First-principles data

| Formula | Space group | System | Method | Remark | Result | experimental value |
|---|---|---|---|---|---|---|
| Tl2CdSnTe4 | I-42m | -0.75% uniaxial strain along [110] | MACE-MPA-0 (machine-learned potential) | - | volume 35.1 Å³ per atom | unstrained Tl2CdSnTe4 (I-42m): volume 32.02 Å³/atom (175 K, diffraction) |
| CrCuAsI | R3m | - | RPBE | - | density of states within about 0.2 eV of the Fermi level 0.207 states/eV per atom; mean Fermi velocity 2.215 10⁵ m/s; spin polarisation near the Fermi level 99.73 %; largest spin moment on one atom 3.217 μB | - |
| KCl (potassium chloride) | - | - | DFT (PBEsol) | - | volume 30.5 Å³ per atom | volume 31.15 Å³/atom (diffraction) |
| LuHf | P-6m2 | - | DFT (PBE) | - | density 11.67 g/cm³; mean distance to the nearest neighbour 3.248 Å; lattice constant a 3.331 Å; lattice constant c 5.234 Å; mean distance from the Lu site to its 12 nearest neighbours 3.290 Å | - |
| Ga8Te2Se3S3 | P3m1 | - | PBE+D3(BJ) | doubtful: the gap is so narrow that the bands may be inverted | hole mass (harmonic mean over directions) 0.272 m_e | - |
| GaInP2 | P3m1 | biaxially strained by -3% in the (0001) plane | r2SCAN meta-GGA | - | calculated smallest direct gap 1.226 eV | unstrained Ga0.5In0.5P (alloy, F-43m): band gap 1.9 eV (298 K, direct, random alloy (disordered Ga/In)) |
| Al2B2N3P | P-6m2 | - | rev-vdW-DF2 | - | volume 15.3 Å³ per atom | - |
| AlGaO3 | R3c | biaxially strained by -0.5% in the (0001) plane | DFT-LDA | - | lattice constant a 4.826 Å; lattice constant c 13.13 Å; density 5.441 g/cm³; mean distance to the nearest neighbour 1.865 Å; shortest distance from O to its first shell of neighbours 1.858 Å; longest distance from O to its first shell of neighbours 2.067 Å | - |
| In4CN3 | Pm-3m | in the unit cell of Zr4CN3 | PET-MAD-S 1.6 (machine-learned potential) | - | shear modulus (Hill average) 103.4 GPa; Young's modulus (Hill average) 265.6 GPa; elastic constant C11 327.5 GPa; elastic constant C12 144.0 GPa; elastic constant C44 112.1 GPa; Poisson's ratio (Hill average) 0.284 | - |
| AlGa3O6 | Cm | -1.5% [001] uniaxial strain | DFT (PBEsol) | - | lattice constant a 12.29 Å; lattice constant b 3.024 Å; lattice constant c 5.681 Å; density 5.361 g/cm³; mean distance to the nearest neighbour 1.832 Å; shortest distance from Ga to its first shell of neighbours 1.820 Å | - |
| CuBS2 | I-42d | - | DFT (PBEsol) | - | hole mass (harmonic mean over directions) 0.680 m_e | - |
| TiZr2HfO8 | I-4 | +2% [110] uniaxial strain | GW (G0W0@PBEsol) | - | calculated band gap 5.33 eV | - |
| TaSbO5 | Pm | - | DFT (PBEsol) | - | static dielectric constant 26.2 | - |
| alpha2-trititanium aluminide | - | +1.2% shear deformation between [0001] and [1-100] | MEAM (force field) | - | energy relative to the unstrained cell 0.347 meV/atom; shear stress 0.545 GPa | - |
| Ti3WSi4 | Pmm2 | - | DFT (PBE) | - | lattice constant a 3.011 Å; lattice constant b 8.155 Å; lattice constant c 4.860 Å; density 6.119 g/cm³; mean distance to the nearest neighbour 2.627 Å; shortest distance from Ti to its first shell of neighbours 2.620 Å | - |
| ZrSiC2 | P63mc | biaxially strained by -2% in the (0001) plane | DFT (PBEsol) | - | hole mass (harmonic mean over directions) 0.603 m_e; energy relative to the unstrained cell 11.53 meV/atom; mean in-plane stress, positive in tension -7.170 GPa | - |
| AlP (aluminum phosphide) | P63mc | in the unit cell of AlAs | DFT (PBEsol) | without LO-TO splitting | highest zone-center phonon 378 cm⁻¹ | - |
| Ga2PdLi | Fm-3m | at 5 GPa | r2SCAN meta-GGA | - | bulk modulus 121 GPa | - |
| h-boron nitride | - | biaxially strained by +1% in the (0001) plane | DFT-LDA | - | calculated smallest direct gap 3.352 eV | BN (hexagonal layered, P63/mmc): smallest direct gap 6.36 eV (film, 300 K, photocurrent excitation spectroscopy) |
| Re8Ti3Zr | P3m1 | +2.25% shear deformation between [11-20] and [1-100] | r2SCAN meta-GGA | - | density of states within about 0.4 eV of the Fermi level 0.980 states/eV per atom; energy relative to the unstrained cell 1.696 meV/atom; shear stress 1.398 GPa | - |
| Ni2NCl | P3m1 | - | DFT (PBEsol) | - | formation energy 0.05 eV per atom | - |
| SnSi11 | Cm | - | DFT (PBEsol) | - | volume 21.1 Å³ per atom | - |
| CrCl3 (chromium(III) chloride) | - | sheet | PW91 | - | largest spin moment on one atom 2.725 μB | - |
| wurtzite InP | P63mc | +4.5% uniaxial strain along [0001] | Vashishta (force field) | - | volume 26.3 Å³ per atom | unstrained InP (F-43m): volume 25.27 Å³/atom (diffraction) |
| LaYTe6 | - | sheet | DFT (PBEsol) | - | calculated band gap 0.00 eV | - |
| Cd3SSeTe | P3m1 | -1% biaxial strain in the (11-20) plane | Stillinger-Weber (force field) | - | energy relative to the unstrained cell 1.788 meV/atom; mean in-plane stress, positive in tension -1.015 GPa | - |
| Sn6C5 | C2/m | - | PET-OMat-S (machine-learned potential) | - | shear modulus (Hill average) 62.93 GPa; Young's modulus (Hill average) 153.0 GPa | - |
| Si2P2O | Cmc21 | biaxially strained by +1% in the (001) plane | DFT (PBE) | - | lattice constant a 10.21 Å; lattice constant b 6.431 Å; lattice constant c 5.902 Å; density 2.300 g/cm³; mean distance to the nearest neighbour 1.909 Å; shortest distance from O to its first shell of neighbours 1.686 Å | - |
| SiO2 (silica) | P6222 | +1.5% [1-100] uniaxial strain | PET-OMat-S (machine-learned potential) | - | energy relative to the unstrained cell 1.264 meV/atom; uniaxial stress, positive in tension 1.937 GPa | - |
| TaCl2Br2 | Cm | at 3 GPa | vdW-DF2 | - | calculated smallest direct gap 1.010 eV | - |
| Pt3PdGe2Si2 | Pm | -0.75% biaxial strain in the (010) plane | revPBE | - | calculated band gap 0.00 eV | - |
| TaCrTe4 | P2/m | -2% [010] uniaxial strain | rev-vdW-DF2 | - | magnetic moment 0.42 μB per atom | - |